Hf2Ti3CN4 in R-3m | r2SCAN | enthalpy of formation -1.7 eV per atom
AlIn5Te3Se3, sheet | r2SCAN | enthalpy of formation -0.6 eV per atom
Ni2SiGe in Pmc21 | r2SCAN+rVV10 (remark: doubtful: it includes the strain energy of another functional's geometry) | enthalpy of formation -0.4 eV per atom
Ta2C in P-31m | PBE | enthalpy of formation -0.6 eV per atom; vs measured: Ta2C (P-3m1): formation enthalpy = -51 kcal/mol (298 K)
cotunnite-type CaF2 | PET-MAD-S 1.6+D3(BJ) (machine-learned potential) | enthalpy of formation -4.3 eV per atom; vs measured: CaF2 (fluorite, Fm-3m): formation enthalpy = -1219.6 kJ/mol (298.15 K)
SrGe2 in P-3m1 | PET-OMat-S (machine-learned potential) | enthalpy of formation -0.5 eV per atom
cinnabar-type CdTe | PBEsol | enthalpy of formation -0.3 eV per atom; vs measured: CdTe (F-43m): formation enthalpy = -103 kJ/mol, or -0.533 eV/atom (298 K)
VGe2 in P6222 | LDA (remark: doubtful: it includes the strain energy of another functional's geometry) | enthalpy of formation -0.3 eV per atom
GaAl in Aem2 | PBEsol (remark: doubtful: it includes the strain energy of another functional's geometry) | enthalpy of formation 0.1 eV per atom
rock-salt ZrN | PBE | enthalpy of formation -1.8 eV per atom; vs measured: formation enthalpy = -372 kJ/mol (298 K)
In6AlGaN8 in Pm | PET-MAD-S 1.6 (machine-learned potential) | enthalpy of formation -0.3 eV per atom
NiRu3GeSi in Pmn21 | LDA (remark: doubtful: it includes the strain energy of another functional's geometry) | enthalpy of formation -0.3 eV per atom